First-principles data

Calculations on SrHfS3 (Pm-3m) with DFT (PBEsol) yield a volume of 23.9 Å³/atom. With DFT (PBEsol), we obtain for LiRuZn$_2$ (Fm$\bar{3}$m) a volume of 13.1 Å³/atom. With DFT (PBEsol), we obtain for Al$_3$InN$_4$ (Pm$\bar{3}$m) a volume of 9.6 Å³/atom. With PET-OMat-S (machine-learned potential), we obtain for HfNiAl (P-62m) a volume of 15.6 Å³/atom. With MACE-MPA-0 (machine-learned potential), we obtain for Ta$_2$Nb$_2$MoC$_5$ (R$\bar{3}$m) a volume of 11.1 Å³/atom. Calculations on Ti6NbN7 (R-3m) with r2SCAN meta-GGA yield a volume of 9.7 Å³/atom. With SevenNet-0 (machine-learned potential), we obtain for Ti$_3$MoCo$_2$ (Fmm2) (ε_[100] = +3%, uniaxial) a volume of 14.6 Å³/atom. Calculations on Ni$_3$Pd$_3$Sn$_2$ (Pmm2) with DFT (PBEsol) yield a volume of 14.2 Å³/atom. With PBE+D3(BJ), we obtain for epsilon-InSe (P-6m2) (-0.8% biaxial strain in the (0001) plane) a volume of 29.0 Å³/atom. As measured, unstrained In2Ge2O7 (C2/m) has a volume of 12.54 Å³/atom (diffraction). With PET-OMat-S (machine-learned potential), we obtain for thortveitite-type In2Ge2O7 (C2/m) (-1.6% uniaxial strain along [100]) a volume of 13.4 Å³/atom. With MACE-MPA-0 (machine-learned potential), we obtain for CsH$_2$PO$_3$Te (Cm) a volume of 20.6 Å³/atom. With r²SCAN+rVV10, we obtain for SnHfS$_2$Se$_2$ (P2/m) a volume of 24.4 Å³/atom. Calculations on RbTlMg2F6 (P4/mmm) with DFT (PBEsol) yield a volume of 13.4 Å³/atom. Calculations on Zn$_5$S$_3$Se$_2$ (R3m) with r2SCAN meta-GGA yield a volume of 20.8 Å³/atom. Calculations on MgSiAs$_2$ (P3m1) with DFT (PBEsol) yield a volume of 23.9 Å³/atom. Calculations on In2AlBi3 (P3m1, trigonal) with DFT (PBEsol) yield a volume of 35.9 Å³/atom.